DFT results

PET-MAD-S 1.6 (machine-learned potential) predicts that rutile TiO2 has an average volume per atom of 10.4 Å³ per atom. As measured, it has a volume of 10.39 Å³/atom (300 K, diffraction).
mBEEF gives Ti4NiPd (P4/mmm) an average volume per atom of 15.1 Å³ per atom.
HSEsol gives Al2Ga2TiO8 (C2/m) an average volume per atom of 10.5 Å³ per atom.
r2SCAN meta-GGA predicts that Ta2WGe2Si4 (C222) has an average volume per atom of 14.6 Å³ per atom.
DFT (PBEsol) predicts that Al4GeO8 (C2/m) (+2% uniaxial strain along [100]) has an average volume per atom of 10.1 Å³ per atom.
HSEsol predicts that VSn (Cmmm) has an average volume per atom of 18.9 Å³ per atom.
r2SCAN meta-GGA gives Mg4NiRh (Cmmm) (-3% biaxial strain in the (010) plane) an average volume per atom of 16.1 Å³ per atom.
DFT-LDA gives wurtzite MgTe (P63mc) (-1% uniaxial strain along [11-20]) an average volume per atom of 32.4 Å³ per atom. Measurements on unstrained MgTe (P63mc) find a volume of 32.42 Å³/atom (diffraction).
DFT (PBEsol) gives Mg4NbO5 (I4/m) an average volume per atom of 9.8 Å³ per atom.
DFT-LDA predicts that GeSi3C6 (Cm) (at 15 GPa) has an average volume per atom of 9.0 Å³ per atom.
r2SCAN meta-GGA predicts that Ca4Po3Te (Pm-3m) has an average volume per atom of 34.3 Å³ per atom.
MACE-MPA-0 (machine-learned potential) gives In3GaAl2Sb6 (Cm) an average volume per atom of 32.8 Å³ per atom.